With PBEsol, we obtain for rhombohedral AsGaInN (space group R3m, No. 160) a volume of 18.7 Å³ per atom.

Calculations on monoclinic AsNb₄P₃ (space group Cc, No. 9) (Cc-ordered, unlike-pair fraction 38%) with PBEsol yield a volume of 15.9 Å³ per atom.

Calculations on hexagonal MoS₂TaTe₂ (space group P6̄m2, No. 187) (uniaxial strain ∥ [0001]: -0.8%) with LDA yield a volume of 20.1 Å³ per atom.

With PET-OMat-S (machine-learned potential), we obtain for trigonal Mg₃Se₂Te (space group P3m1, No. 156) ((0001) biaxial strain, ε = +1.5%) a volume of 29.8 Å³ per atom.

With SevenNet-0 (machine-learned potential), we obtain for orthorhombic Cd₄S₂SeTe (space group Pmmm, No. 47) a volume of 23.8 Å³ per atom.

With PET-MAD-S 1.6 (machine-learned potential), we obtain for orthorhombic CuGe₂N₃ (space group Cmc2₁, No. 36) ((001) biaxial strain, ε = -1.6%) a volume of 10.9 Å³ per atom.

Calculations on B2 RhAl (space group Pm-3m) with PBE yield a volume of 13.6 Å³ per atom.

With SevenNet-0 (machine-learned potential), we obtain for cuprite (Cu₂O) a volume of 13.1 Å³ per atom. Experimentally, it has a volume of 12.97 Å³/atom (diffraction).

Calculations on orthorhombic HfO₄Zr (space group Pban, No. 50) ((100) biaxial strain, ε = +1%) with PBE yield a volume of 11.6 Å³ per atom.

Calculations on epsilon-H₂Ti (space group I4/mmm, No. 139) ((110) biaxial strain, ε = +1%) with PBEsol yield a volume of 7.0 Å³ per atom. In the lab, unstrained H2Ti (I4/mmm) shows a volume of 7.25 Å³/atom (diffraction).

Calculations on BaCaTi2O6 (space group Pmm2) with rigid-ion Morse (force field) (remark: doubtful) yield a volume of 12.1 Å³ per atom.

Calculations on InAl2N3 (space group Cmc21) (+0.75% uniaxial strain along [001]) with r2SCAN yield a volume of 12.0 Å³ per atom.

Calculations on monoclinic AgCrNiO₄ (space group P2₁/m, No. 11) with PBE+U yield a volume of 12.0 Å³ per atom.

With PBEsol, we obtain for tetragonal C₅Hf₂Nb₂Ti (space group I4mm, No. 107) (at p = 2 GPa) a volume of 11.2 Å³ per atom.

Calculations on cubic O₂Ti (space group Fd3̄m, No. 227) (at p = 4.5 GPa) with GFN1-xTB (tight binding) yield a volume of 20.0 Å³ per atom. Experimentally, O2Ti (P42/mnm) at ambient pressure has a volume of 10.41 Å³/atom (diffraction).

Calculations on rhombohedral CdInO₄Sc (space group R3m, No. 160) (at p = 12 GPa) with PET-MAD-S 1.6 (machine-learned potential) yield a volume of 12.8 Å³ per atom.

Calculations on monoclinic GeSi₂ (space group Cm, No. 8) (at p = 2 GPa) with GFN1-xTB (tight binding) yield a volume of 22.2 Å³ per atom.

With PBEsol, we obtain for rhombohedral C₇Si₆Sn (space group R3m, No. 160) a volume of 11.1 Å³ per atom.

With PBEsol, we obtain for trigonal AlAsGa₂In₃N₅ (space group P3m1, No. 156) (at p = 8 GPa) a volume of 14.2 Å³ per atom.

With PBE, we obtain for trigonal Ge₃Si (space group P3m1, No. 156) a volume of 23.0 Å³ per atom.

Calculations on Cd2BiBr (space group R-3m) (at 2 GPa) with r2SCAN yield a volume of 28.0 Å³ per atom.

With MACE-MPA-0 (machine-learned potential), we obtain for tetragonal AlN₅Sc₃Y (space group I4mm, No. 107) a volume of 11.8 Å³ per atom.

With PBE, we obtain for rhombohedral Bi₂Pt₂SrZr (space group R3m, No. 160) a volume of 26.9 Å³ per atom.

Calculations on monoclinic Ge₃Si₃TiW₂ (space group Cm, No. 8) with PBEsol yield a volume of 14.3 Å³ per atom.

Calculations on Ga4Se3S (space group P3m1) with LDA yield a volume of 23.0 Å³ per atom.

Calculations on tetragonal P₂Ru₂Y (space group I4/mmm, No. 139) (uniaxial strain ∥ [001]: -1%) with r2SCAN+SOC yield a volume of 15.5 Å³ per atom.

Calculations on orthorhombic Ba₂Pd₅Pt₅ (space group Cmmm, No. 65) ((001) biaxial strain, ε = -1.5%) with PBEsol yield a volume of 18.3 Å³ per atom.

With PET-OMat-S (machine-learned potential), we obtain for orthorhombic Se₄SnZr (space group Cmmm, No. 65) a volume of 27.8 Å³ per atom.

Calculations on cubic NbO₆Pb₂Zr (space group Fm3̄m, No. 225) with r2SCAN yield a volume of 13.9 Å³ per atom.

With PET-OMat-S (machine-learned potential), we obtain for rhombohedral Ga₅InN₆ (space group R3, No. 146) ((112̄0) biaxial strain, ε = +0.8%) a volume of 12.6 Å³ per atom.

With SevenNet-0 (machine-learned potential), we obtain for Sr2BiNbO6 (space group P4/mmm) a volume of 15.6 Å³ per atom.

With PBE, we obtain for orthorhombic IrNiSi₂ (space group Pmn2₁, No. 31) ((001) biaxial strain, ε = +1.5%) a volume of 13.8 Å³ per atom.